DFT results

We ran PBE on Al<sub>2</sub>CdGeO<sub>6</sub> (R3, #146) (in the unit cell of CdTi<sub>2</sub>GeO<sub>6</sub>) and found that its mean nearest-neighbour (NN) spacing is 1.981 Å and its mean first-shell distance at the Al site is 1.972 Å.
We ran PBEsol on MoW<sub>2</sub>Nb (P4mm, #99) and found that its lowest Γ-point phonon frequency excluding acoustic modes (imaginary reported as negative) is 133.9 1/cm.
We ran rev-vdW-DF2 on CdSnCaO<sub>3</sub> (P4mm, #99) (in the unit cell of CaSnZnO<sub>3</sub>) and found that its mean nearest-neighbour (NN) spacing is 2.200 Å and its ⟨d⟩ from the Cd site to its 4 NNs is 2.192 Å.
We ran HSEsol on InYN<sub>2</sub> (P3m1, #156) (in the unit cell of ScInN<sub>2</sub>) and found that its theoretical direct gap E<sub>g</sub>,dir is 2.128 eV.
When SnMn<sub>2</sub>NiO<sub>6</sub> (R3, #146) (+3% isotropic strain within the (0001) plane) is calculated with PBE, the net spin moment is 0.6 μ_B/atom.
When LiCu3Si2 (P-3m1) is calculated with AM05, the ΔE<sub>f</sub> is 0.2 eV per atom.
When β-BiI (C2/m, #12) is calculated with r2SCAN+rVV10, the CBM effective mass is 0.17 m_0. When it is measured, the electron mass is 0.15 m_e (2.6e+18 carriers per cm³, in the basal plane, Shubnikov-de Haas cyclotron mass).
We ran PW91 on AgCuSn (I4mm) and found that its D(E) averaged from about 0.2 eV below to about 0.2 eV above E<sub>F</sub> is 0.281 states/eV per atom and its Fermi velocity averaged over the Fermi surface is 10.54 10⁵ m/s.